Calculated properties

formula; space group; case; measured; method; remark; result
orthorhombic Cu2Te; Cmcm; -; Cu2Te (phase not stated): formation enthalpy -10 kcal/mol (298 K); r2SCAN+rVV10; -; energy of formation 0.0 eV per atom
rhombohedral HgNiO3; R-3c; -; -; r2SCAN; -; net moment 0.0 μB per atom
orthorhombic Ti2VAl; Cmcm; double counting: fixed, bands: pbesol, kelvin: 600; -; PBEsol+DMFT at 600 K with a fixed double counting, paramagnetic; -; "paramagnet's gap by DMFT 0.0 eV; mass enhancement by DMFT 1.62; electronic heat capacity coefficient γ by DMFT, per formula unit 17.7 mJ/(mol K²); paramagnet's largest lasting local moment along one axis by DMFT 1.03 μB; largest instantaneous local moment along one axis by DMFT 2.12 μB"
monoclinic Co3Sn3As4; C2/c; -; -; r2SCAN+rVV10; -; "density 7.76 g/cm³; energy above competing phases 61 meV/atom; cohesive energy 3.88 eV/atom; states at Fermi level 0.26 per eV per atom"
ZnNi2GeO5; Imma; -; -; r2SCAN+U; -; calculated least direct gap 2.05 eV
monoclinic Li2Y2FeS5; P21/m; -; -; r2SCAN; -; "density 3.23 g/cm³; energy above competing phases 48 meV/atom; cohesive energy 4.84 eV/atom"
antifluorite Rh2P; -; (111)-oriented surface; -; PBEsol; -; work function 4.8 eV
orthorhombic CmTeI; Pmmn; -; -; r2SCAN+rVV10; -; "shear modulus 13 GPa; Young's modulus 32 GPa"
rhombohedral YGa4N5; R3m; -; -; r2SCAN; -; calculated band gap 2.0 eV
orthorhombic NiPd6Se4; P21212; double counting: fixed, bands: pbesol, kelvin: 600; -; PBEsol+DMFT at 600 K with a fixed double counting; -; magnetic ions' share of the states at the poorer edge of the gap by DMFT, taken as 0 if there is no gap or a wide band sets it 0.00 %
orthorhombic Ca2La4Ni3N6; Immm; -; -; r2SCAN; -; "shear modulus 52 GPa; Young's modulus 133 GPa"
monoclinic HoCoFeCl7; C2; -; -; r2SCAN+U+rVV10; "4f moments left out; the magnetic order is undecided"; "largest atomic moment 3.59 μB; magnetisation 0.05 T; lead of parallel spins over the best other order -1 meV per magnetic atom"
monoclinic NiPtSi2; P21/m; -; -; PBEsol+DMFT at 600 K with a fixed double counting, paramagnetic; -; "paramagnet's gap by DMFT 0.0 eV; mass enhancement by DMFT 1.10; electronic heat capacity coefficient γ by DMFT, per formula unit 3.8 mJ/(mol K²); largest instantaneous local moment along one axis by DMFT 0.98 μB; paramagnet's largest lasting local moment along one axis by DMFT 0.00 μB"
tetragonal MgVBe2; P4/mmm; -; -; r2SCAN; -; net moment 0.0 μB per atom
NaCl-type SnSe; -; -; SnSe (orthorhombic GeS type, Pnma): band gap 0.9 eV; vdW-DF3-opt2; -; calculated band gap 0.0 eV
ZnAlN; P1; -; -; r2SCAN; -; volume 12 Å³ per atom